DFT results

crystal & space group & system & theory & result & measured \\
\hline
HfSnS$_{2}$Se$_{2}$ & - & neutral Hf vacancy ($\mathrm{V_{Hf}}$) in a sheet, 36-atom supercell, referenced to the pure elements & MACE-MPA-0 (machine-learned potential) & formation energy 5.70 eV & - \\
rutile WO$_{2}$ & - & - & PBE & V/N 11.3 A^3/atom & WO2 (P21/c): volume 11.09 Å³/atom (diffraction) \\
PbF2 & Fm-3m & Ag substituting for Pb, 1 in 8 & PBE & substitution energy E$_{sub}$ 4.45 eV & - \\
TiO$_{2}$(001) & Pnma & 13.5 Å thick & PBE & CBM depth below vacuum 3.98 eV & TiO2 (phase not stated): electron affinity 4.1 eV (from conduction band minimum versus vacuum) \\